DFT results

PET-OMAD-S (machine-learned potential) run on TiVNb2N2 in Imm2 finished: volume per atom = 12 Å3/atom
LAK run on L12 Pt3Ag in Pm-3m, [110] axis strained uniaxially by +2% finished: volume per atom = 17 Å3/atom [experimental value: unstrained Pt3Ag (Pm-3m): volume = 14.83 Å³/atom (diffraction)]
r2SCAN run on RbIn4I5 in I4/m, +2.25% isotropic strain within the (001) plane finished: strain energy per atom = 4.714 meV per atom, mean biaxial stress (tension positive) = 0.699 GPa
r2SCAN run on HfTi3C4 in Pm-3m finished: electron-phonon coupling strength λ = 0.217, electronic mean free path at room temperature = 18.77 nm
PET-OMAD-S+D3(BJ) (machine-learned potential) run on In2AlGaSe6 in P1 finished: volume per atom = 25 Å3/atom
r2SCAN run on Ir6Zn3Al2Ga in Immm finished: unit-cell edge length a = 4.240 Å, b = 6.006 Å, length of lattice vector c = 12.72 Å, calculated density = 15.10 g/cm^3, mean nearest-neighbour distance = 2.590 Å, smallest first-neighbour distance of zinc = 2.583 Å
r2SCAN run on Al2CS in P-4m2, shear strain of +4.5% between the [001] and [110] directions finished: strain energy per atom = 8.861 meV per atom, stress in shear = 4.163 GPa
r²SCAN+D3(BJ) run on HfZrTi2S8 in P3m1 finished: enthalpy of formation = -1.7 eV per atom